Computed values

Crystal & Space group & Case & Theory & Remark & Result & experimental value \\
\hline
hexagonal WO3 & P6/mmm & -0.5% uniaxial strain along [11-20] & DFT (PBE) & - & c 3.835 Å; mass per unit volume 6.274 g/cm³; mean nearest-neighbor separation 1.917 Å; shortest W nearest-neighbour distance 1.913 Å; d_max from W to its first coordination shell 1.920 Å; mean transverse strain ε_trans 0.069 % & unstrained WO3 (P21/c): density = 7.16 g/cm³ (specific gravity); unstrained WO3 (P6/mmm): a = 7.298, c = 3.899 Å (diffraction) \\
barium calcium titanium oxide BaCaTi2O6 & #99 & +1.5% biaxial strain in the (001) plane & rigid-ion Morse (force field) & doubtful & strain-induced change in total energy 4.140 meV/atom; mean in-plane stress (negative in compression) 3.561 GPa & - \\